Calculated properties

r2SCAN run on trigonal indium aluminum nitride In₂AlN₃ (P3m1, No. 156), +1.5% [0001] uniaxial strain, lateral dimensions fixed finished: hole mass (harmonic mean over directions) = 0.321 m_e
r2SCAN run on monoclinic barium molybdenum oxide Ba₃MoO₆ (C2/m, No. 12), [100], [010] shear strain component = +6.75% finished: hole mass (harmonic mean over directions) = 1.900 m_e, energy relative to the unstrained cell = 2.680 meV/atom, shear stress = 0.961 GPa
LDA+U run on triclinic MnC₁₈N₅H₁₆O₄ (P1̄, No. 2), +4.5% [001] uniaxial strain, lateral dimensions fixed (remark: doubtful) finished: hole mass (harmonic mean over directions) = 2.105 m_e
LAK run on tetragonal potassium lead bromide K₂PbBr₆ (I4/m, No. 87) (remark: doubtful) finished: hole mass (harmonic mean over directions) = 1.672 m_e
TASK run on orthorhombic rubidium lithium zirconium selenide Rb₂Li₂ZrSe₄ (C222, No. 21) finished: hole mass (harmonic mean over directions) = 1.040 m_e
PBEsol run on FeSi2 (Cmce), -2% biaxial strain in the (010) plane finished: hole mass (harmonic mean over directions) = 0.268 m_e, energy relative to the unstrained cell = 12.77 meV/atom, mean in-plane stress, positive in tension = -8.740 GPa [measured: unstrained FeSi2 (Cmce): hole mass = 0.9 m_e (multi-band fit to Udono's measured conductivity)]
PBEsol+D3 run on Pb3Si3N8 (P-6) (remark: doubtful: the gap is so narrow that the bands may be inverted) finished: hole mass (harmonic mean over directions) = 1.352 m_e
PBEsol run on orthorhombic Ag₂AsOF₅ (Imm2, No. 44) (remark: doubtful) finished: hole mass (harmonic mean over directions) = 9.138 m_e
r2SCAN run on orthorhombic copper manganese iodide Cu₂MnI₄ (Fmm2, No. 42) finished: hole mass (harmonic mean over directions) = 0.828 m_e, largest spin moment on one atom = 4.402 μB
r2SCAN+rVV10 run on monoclinic W₄Te₇Se (Cm, No. 8) (remark: doubtful) finished: hole mass (harmonic mean over directions) = 1.245 m_e
PBEsol run on tetragonal Tl₃SeO₄F (I4/mcm, No. 140), +2.4% [001] uniaxial strain, lateral dimensions fixed finished: hole mass (harmonic mean over directions) = 0.852 m_e, energy relative to the unstrained cell = 1.042 meV/atom, uniaxial stress, positive in tension = 1.128 GPa
r2SCAN run on monoclinic C₅H₅Cl₃Ti (P2₁/m, No. 11), P = 1 GPa finished: hole mass (harmonic mean over directions) = 3.327 m_e
WC run on monoclinic strontium tin sulfide Sr₂SnS₃ (C2/c, No. 15) (remark: doubtful) finished: hole mass (harmonic mean over directions) = 0.402 m_e
r2SCAN+D3(BJ) run on orthorhombic C₁₀H₁₀Ru (Pnma, No. 62), [100], [001] shear strain component = +1.5% finished: hole mass (harmonic mean over directions) = 4.692 m_e, energy relative to the unstrained cell = 0.054 meV/atom, shear stress = 0.120 GPa
rev-vdW-DF2 run on monoclinic hafnium zirconium platinum selenide HfZr₂PtSe₈ (P2/m, No. 10) (remark: doubtful: the gap is so narrow that the bands may be inverted) finished: hole mass (harmonic mean over directions) = 0.271 m_e
HSE06 run on ilmenite-type LiNbO₃, +2.25% [11̄00] uniaxial strain, lateral dimensions fixed (remark: doubtful) finished: hole mass (harmonic mean over directions) = 1.759 m_e
r2SCAN+D3(BJ) run on C10H10O4Se2 (P-1), on the lattice of C10H10O4S2 finished: hole mass (harmonic mean over directions) = 1.192 m_e
LDA run on rhombohedral SrSiF₆ (R3̄, No. 148) finished: hole mass (harmonic mean over directions) = 3.572 m_e
HSE06 run on cubic LiLuNiPb intermetallic (F4̄3m, No. 216), +0.5% (001) biaxial strain finished: hole mass (harmonic mean over directions) = 0.180 m_e, energy relative to the unstrained cell = 0.407 meV/atom, mean in-plane stress, positive in tension = 0.742 GPa
HSE06+D3(BJ) run on monoclinic C₅H₁₁NO₂ (P2₁/c, No. 14), P = 2 GPa (remark: doubtful) finished: hole mass (harmonic mean over directions) = 3.940 m_e
rVV10 run on triclinic C₁₆H₄Cl₄N₄ (P1̄, No. 2) (remark: doubtful) finished: hole mass (harmonic mean over directions) = 1.197 m_e
AM05 run on monoclinic cesium indium antimonide Cs₂InSb (P2₁/m, No. 11), +1% [010] uniaxial strain, lateral dimensions fixed finished: hole mass (harmonic mean over directions) = 1.010 m_e, energy relative to the unstrained cell = 0.439 meV/atom, uniaxial stress, positive in tension = 0.286 GPa
PBEsol run on triclinic vanadium tungsten oxide V₂WO₈ (P1, No. 1), P1 atomic arrangement with 75% mixed pairs finished: hole mass (harmonic mean over directions) = 2.085 m_e, energy relative to the Cm order with 20% unlike pairs = 6.068 meV/atom
r2SCAN+D3(BJ) run on C8H6N2S6 (P21/c), at 1 GPa finished: hole mass (harmonic mean over directions) = 0.961 m_e